triclinic O8SnZr3 (#1) by DFT (r2SCAN) → density 6.07 g/cm³, energy above competing phases 33 meV/atom, cohesive energy 6.83 eV/atom
rhombohedral As3Be3Sc (#148) by r2SCAN+rVV10 → bulk modulus 83 GPa
orthorhombic Nb4Se10W (#63) by r2SCAN+rVV10 → formation energy -0.92 eV per atom
GaSi3C3N (Pm), interstitial O by DFT (r2SCAN) → volume that one added O atom takes up 10.3 Å³, change of the cell's net moment with one O atom added 0.00 μB
tetragonal Ag2BeSiTe4 (#82) by HSEsol → formation energy -0.24 eV per atom
orthorhombic Ga2O5Sr2 (#61) by PBEsol ΔSCF, scaled to measurement → estimated energy of Ce³⁺'s lowest 4f-5d absorption 3.23 eV
triclinic Cl2NbSe2 (#2) by r2SCAN+rVV10 → bulk modulus 30 GPa
orthorhombic AlGdPd (#62) by DFT (r2SCAN) → bulk modulus 99 GPa
rhombohedral Al4Ni15V (#166) by DFT (r2SCAN) → largest atomic moment 0.31 μB, magnetisation 0.14 T, size of the spin polarisation at Fermi level 71 %
orthorhombic Ba4Sb4Te11 (#58) by r2SCAN+rVV10 → magnetic moment 0.00 μB per atom
K2ZnGe2O6 (C2221) by DFT (r2SCAN) → formation energy -1.91 eV per atom
monoclinic S3Sn4Te (#6) by optB86b-vdW → density 5.43 g/cm³, energy above competing phases 38 meV/atom
monoclinic HfN4Sc5 (#12), N(i) center by DFT (r2SCAN) → binding energy of one added N atom 4.77 eV, volume that one added N atom takes up -1.9 Å³, change of the cell's net moment with one N atom added 0.00 μB
triclinic CoCr8F48Mg3 (#2) by r2SCAN+rVV10 (remark: the magnetic order is undecided) → magnetic moment 0.08 μB per atom
tetragonal B2CrTa2(110) surface (#127), no spin by DFT (r2SCAN) → surface energy 3.95 J/m²
triclinic N16Zr15 (#2) by r2SCAN+rVV10 → formation energy -1.99 eV per atom